Simulation summary

VOCl in #59; r2SCAN0; computed VBM–CBM gap 4.4 eV [measured: band gap = 2.0 eV (bulk)]
CsCuZrS3 in Cmcm; DFT-r2SCAN; atomization energy per atom 4.68 eV per atom
CsCl-type AuEr; AM05; V/N 22 Å3/atom [measured: volume = 22.08 Å³/atom (diffraction)]
L12 Rh$_{3}$Sc; AM05; lattice parameter along the a axis 3.866 Å [measured: a = 3.898 Å (diffraction)]
rocksalt SrS; LAK; lattice parameter along the a axis 6.080 Å [measured: a = 6.019 Å]
MnNb2O6 in Pbcn; revPBE; electronic dielectric constant 6.36
B2 CoTi in #221; HSE06+D3; lattice parameter along the a axis 2.963 Å [measured: a = 2.992 Å (X-ray diffraction)]
SbTeI in #12; optB88-vdW; lattice parameter along the a axis 13.903 Å; unit-cell edge length b 4.286 Å; unit-cell edge length c 9.366 Å; lattice parameter β 128.47 deg [measured: a = 13.698, b = 4.229, c = 9.191 Å (monoclinic, single crystal, single-crystal XRD, on the paper's own axes)]
pseudo-hollandite Cr$_{5}$TlSe$_{8}$; vdW-DF2; spin magnetic moment of Cr 2.90 μB
Cr$_{2}$GeC MAX phase in #194; RPBE; lattice parameter along the a axis 2.971 Å; unit-cell edge length c 12.109 Å [measured: a = 2.954, c = 12.107 Å (295 K, powder XRD)]
sulvanite NbCu$_{3}$Se$_{4}$; DFT-r2SCAN; enthalpy of formation -0.6 eV per atom
V$_{2}$NaO$_{4}$ in #15; r2SCANh; lattice parameter along the a axis 11.736 Å; unit-cell edge length b 5.783 Å; unit-cell edge length c 5.069 Å; lattice parameter β 108.17 deg
D03 Mn$_{3}$Si; BLYP; V/N 12 Å3/atom [measured: volume = 11.71 Å³/atom (diffraction)]
1T-ZrSe$_{2}$ in #164; DFT-PBE (remark: the highest of several in any direction); longitudinal optical phonon frequency at the Γ point 249 cm-1
montebrasite (LiAlPO$_{5}$H); DFT-PBE; lattice parameter along the a axis 5.083 Å; unit-cell edge length b 5.258 Å; unit-cell edge length c 7.125 Å; lattice angle α 106.53 deg; lattice parameter β 109.15 deg; angle between the a and b axes 98.06 deg [measured: a = 5.18, b = 7.15, c = 5.04 Å (triclinic montebrasite, structure determination from earlier work, on the paper's own axes)]
stannite SnCdCu$_{2}$Se$_{4}$ in #121; revPBE; V/N 26 Å3/atom [measured: volume = 24.26 Å³/atom (diffraction)]
HgCs$_{2}$Se$_{2}$ in #55; r2SCAN+rVV10; computed minimum direct band gap 2.29 eV [measured: optical gap = 2.9 eV (powder, diffuse reflectance onset)]
cubic SnBaO$_{3}$, r2SCAN-optimized structure; DD-RSH-CAM with spin-orbit coupling; computed VBM–CBM gap 3.7 eV [measured: band gap = 2.95 eV (cubic perovskite, single crystal, optical transmission)]
monoclinic CrCl$_{3}$; rVV10 (remark: in its own antiferromagnetic order); net magnetization 0.0 μ_B/atom [measured: CrCl3 (rhombohedral low-temperature phase, R-3): saturation moment per atom = 0.75 μB (in a saturating field, 2 K, magnetization)]
cubic BaF$_{2}$ in #225; BLYP; enthalpy of formation -4.0 eV per atom [measured: formation enthalpy = -287 kcal/mol (fluorite type, 298 K)]
C15 CaAl2 in Fd-3m; BEEF-vdW; V/N 21 Å3/atom [measured: volume = 21.49 Å³/atom (diffraction)]
trigonal Te in P3121; DFT-HSE06; V/N 37 Å3/atom [measured: volume = 33.94 Å³/atom (diffraction)]
GdNO$_{5}$H$_{2}$ in #4; r2SCAN0; computed VBM–CBM gap 7.0 eV
rhombohedral Sb2Te3 in R-3m; B3LYP (remark: it relaxed far from the starting structure); lattice parameter along the a axis 4.386 Å; unit-cell edge length c 43.717 Å [measured: a = 4.267, c = 30.468 Å (rhombohedral layered tetradymite type, 300 K, hexagonal setting, powder XRD)]
KCl; BEEF-vdW (remark: without LO-TO splitting); top zone-centre optical mode 130 cm-1 [measured: highest zone-centre phonon = 145.4 cm⁻¹]
CuBaB$_{2}$O$_{5}$ in #5; BLYP; static relative permittivity 10 [measured: static permittivity = 7.3 (ceramic, microwave frequency)]
Na2Ti2Sb2O in I4/mmm; r2SCAN+rVV10; spin magnetic moment of Ti 0.52 μB
D024 TiPd3 in P63/mmc; revPBE; V/N 15 Å3/atom [measured: TiPd3 (Pm-3m): volume = 13.94 Å³/atom (diffraction)]
Pb$_{7}$O$_{7}$BBr$_{3}$ in #15; PBE+D3; lattice parameter along the a axis 16.266 Å; unit-cell edge length b 8.986 Å; unit-cell edge length c 21.399 Å; lattice parameter β 96.94 deg
FeCr2O4 in Fd-3m; MS2; V/N 10 Å3/atom [measured: volume = 10.50 Å³/atom (diffraction)]
WCl$_{4}$ in #12; DFT (LDA); net magnetization 0.0 μ_B/atom
CdI2-type VCl2 in P-3m1; DFT-r2SCAN; spin magnetic moment of V 2.44 μB